[r2SCAN+D3(BJ)] CuCl3 (space group C2/m), -3.6% uniaxial strain along [001], other dimensions held: mean distance to the nearest neighbour = 2.321 Å, shortest distance from Cu to its first shell of neighbours = 2.318 Å, longest distance from Cu to its first shell of neighbours = 2.330 Å
[HSE06] ordered Ba0.5Ca0.5IrGe3 (space group Amm2), at 9 GPa: density of states within about 0.2 eV of the Fermi level = 0.292 states/eV per atom
[AM05] C1 Ga1 Zr2 (space group C2/m): density of states within about 0.4 eV of the Fermi level = 0.403 states/eV per atom
[LDA] Ba1 Be1 Si1 (space group Pnma): bulk modulus = 43 GPa
[PBEsol] Eu1 Fe1 Ge3 (space group I4mm): transverse speed of sound in a polycrystal = 2.407 km/s, elastic Debye temperature = 306.4 K
[PBEsol+D3] Ga2 Mg1 Te4 (space group P-42m): volume = 31 Å³ per atom
[M06-SX] ordered In0.5Al0.5Sb (space group P-4m2): calculated smallest direct gap = 1.321 eV
[PET-OMAD-S (machine-learned potential)] ordered Ga0.25Al0.75Sb (space group Pm): volume = 29 Å³ per atom
[HSE06] C1 V1 W1 (space group P31m), on the lattice of TiWC: calculated band gap = 0.0 eV
[r2SCAN] Sc6Al2O (space group Fm-3m): electron-phonon coupling constant λ = 0.574, electrons' mean free path at 300 K = 2.407 nm
[PET-OMAD-S (machine-learned potential)] Ba1 C4 N4 Pb1 S4 (space group C2): shear modulus (Hill average) = 11.82 GPa, Young's modulus (Hill average) = 29.99 GPa, highest zone-centre vibration of the computed cell = 2040 cm⁻¹, energy of mixing from PbC2N2S2 and BaC2N2S2 in the C2/c structure = 4.580 meV/atom, Poisson's ratio (Hill average) = 0.269, longitudinal speed of sound in a polycrystal = 3.296 km/s
[LDA] ordered GaP0.5As0.25Sb0.25 (space group P3m1): formation energy = -0.2 eV per atom
[DD-RSH-CAM] Ba1 Mg2 Se3 (space group Immm): calculated band gap = 2.9 eV
[PBEsol] H2 O1 S1 Se2 Y2 (space group Pm) (remark: doubtful): electron effective mass = 0.93 electron masses
[MGGAC] In1 O1 Ti3 (space group Pm-3m): density of states within about 0.4 eV of the Fermi level = 0.792 states/eV per atom, spin polarisation near the Fermi level = 21.65 %, largest spin moment on one atom = 0.810 μB
[HSE06] As1 C1 Mg1 Sc2 (space group P4/mmm): elastic constant C33 = 211.6 GPa, elastic constant C44 = 71.47 GPa, Poisson's ratio (Hill average) = 0.193, longitudinal speed of sound in a polycrystal = 7.283 km/s, transverse speed of sound in a polycrystal = 4.493 km/s, elastic Debye temperature = 576.5 K
[HSE06] CaMgInZn2 (space group F222): density of states within about 0.4 eV of the Fermi level = 0.408 states/eV per atom, highest zone-centre vibration of the computed cell = 243.7 cm⁻¹, energy of mixing from CaMg2Zn2 and CaIn2Zn2 in the I4/mmm structure = -35.76 meV/atom
[PBEsol] KMgCuSe2 (space group P2/c): lowest optical phonon at the zone centre (negative if imaginary) = -49.20 cm⁻¹, mean electronic relative permittivity = 5.028, long-wavelength refractive index (mean over directions) = 2.242
[LDA] Bi2 Br1 La1 O4 (space group P4/mmm): lowest optical phonon at the zone centre (negative if imaginary) = 57.21 cm⁻¹
[PBEsol+DMFT] Cu2 O3 Sr1 (space group Cmmm): largest lasting moment of a d shell in the paramagnet = 0.794 μB, largest instantaneous moment of a d shell = 0.920 μB
[PET-OMat-S (machine-learned potential)] As1 La6 P3 Se2 (space group C2): lowest optical phonon at the zone centre (negative if imaginary) = 85.67 cm⁻¹
[r2SCAN] Cr2 O1 (space group P-3m1), on the lattice of V2O: mean distance to the nearest neighbour = 2.094 Å, mean distance from the Cr site to its 3 nearest neighbours = 2.094 Å
[HSE06+D3(BJ)] Cu1 Ga1 Se2 (space group Pm), at 0.5 GPa (remark: doubtful): volume = 20 Å³ per atom; vs experimental value: Cu1 Ga1 Se2 (I-42d) at ambient pressure: volume = 21.76 Å³/atom (293 K, diffraction)
[r2SCAN] Hf4 Pd1 Pt1 (space group P4/mmm): lattice constant a = 3.289 Å, lattice constant c = 10.69 Å, density = 14.59 g/cm³, mean distance to the nearest neighbour = 2.871 Å
[HISS] Zn3GaO4 (space group I-42m): density of states within about 0.2 eV of the Fermi level = 0.086 states/eV per atom
[HSE06] RbKCl2 (space group Fm-3m): calculated band gap = 6.2 eV
[PBEsol] F6 In1 Sb1 (space group C2/m) (remark: without LO-TO splitting): highest zone-center phonon = 537 cm⁻¹
[r2SCAN] Cd2 Hg1 Se3 (space group Cc), -0.75% biaxial strain in the (001) plane (remark: without LO-TO splitting): highest zone-center phonon = 190 cm⁻¹
[PBEsol+DMFT] ordered Mo0.5W0.5S3 (space group C2/m): largest lasting moment of a d shell in the paramagnet = 0.378 μB, largest instantaneous moment of a d shell = 1.807 μB, mass enhancement of the quasiparticles = 1.140
[MS-B86bl] CrB-type NbB: volume = 11 Å³ per atom; vs experimental value: volume = 11.39 Å³/atom (diffraction)
[RS-DDH] ordered Y2Se0.5S1.5Te (space group C2): calculated band gap = 2.7 eV
[HSE06] Ga1 K2 Se6 Tl1 (space group Cm): electron effective mass = 0.33 electron masses